crystal, symmetry, case, method, volume [Å³ per atom], measured
Hf2SnS3Se3, P3m1, -3% biaxial strain in the (0001) plane, r2SCAN+D3(BJ), 22.9, -
HfPt4S10, C2/m, -, r2SCAN+rVV10, 20.0, -
ordered Li0.25Na0.75I, I-42m, -, r2SCAN+rVV10, 40.2, -
Ba3O7Sc2, I4/mmm, -, MACE-MPA-0 (machine-learned potential), 16.1, -
ordered HfS1.5Te0.5, P3m1, -, HSE06+D3(BJ), 22.9, -
CuNiRuTa, Pmmm, -2.4% biaxial strain parallel to (001), DFT-LDA, 12.4, -
hexagonal magnesium diboride, -, -, DFT-LDA, 9.2, volume = 9.68 Å³/atom (diffraction)
ε-Hf3N2, -, -, HSE06+D3(BJ), 13.5, -
Hg2Mg2Sr, I4/mmm, -, r²SCAN, 26.3, -
LaHfBiO6, P312, -, GGA-PBEsol, 15.0, -
MgO4SrZn2, I-42m, -, SevenNet-l3i5 (machine-learned potential), 13.3, -
AlMoO4, Cmmm, -, GGA-PBEsol, 9.8, -
CaAuSb, P63mc, -2.4% uniaxial strain along [1-100], r²SCAN, 25.0, unstrained CaAuSb (P63/mmc): volume = 23.85 Å³/atom (diffraction)
AuCu5Ga2, I4/mmm, -, PBEsol+D3(BJ), 12.4, -
Na2PH, I4mm, -, DFT-LDA, 18.9, -
Se4WZn, C2/c, -, r2SCAN+rVV10, 24.9, -
AlNb6Pt, Pm-3, -, DFT-LDA, 16.7, -
Ga5N2AsSb2, Cm, -, r²SCAN, 19.4, -
ordered In0.25Ga0.75P0.5As0.5, P3m1, P = 2 GPa, PET-OMAD-S (machine-learned potential), 22.1, -
Ca2AuZn6, P-3m1, -, r2SCAN+rVV10+SOC, 18.0, -
Cs6OSe2, P-3m1, -, r²SCAN, 38.7, -
AsCl5Fr2, I4mm, -, r²SCAN, 36.9, -
Ga2Al2AsSb3, P3m1, +1% biaxial strain in the (11-20) plane, GGA-PBEsol, 27.8, -
ordered Hf0.5Ti0.5Te2, P2/m, P = 1.5 GPa, r2SCAN+D3(BJ), 27.6, -
WGe2, I4/mmm, -, r2SCAN+SOC, 15.1, -
Ag4I5Li, R-3m, -, GGA-PBEsol, 26.7, -
zinc-blende CdTe, F-43m, -1% biaxial strain in the (110) plane, r²SCAN, 34.9, unstrained CdTe (F-43m): volume = 34.01 Å³/atom (diffraction)
BaBi2O4, C2/m, +1.2% biaxial strain parallel to (100), r2SCAN+D3(BJ)-ATM, 19.7, -
ReTa4W, P4/mmm, -, HSEsol, 16.6, -
potassium tetrafluorozincate, I4/mmm, -, r²SCAN, 15.3, volume = 15.42 Å³/atom (diffraction)
InRhRuSn, F-43m, -, rev-vdW-DF2, 16.7, -
potassium hexafluoroosmate(V), R-3, -, vdW-DF-cx, 15.5, volume = 15.14 Å³/atom (diffraction)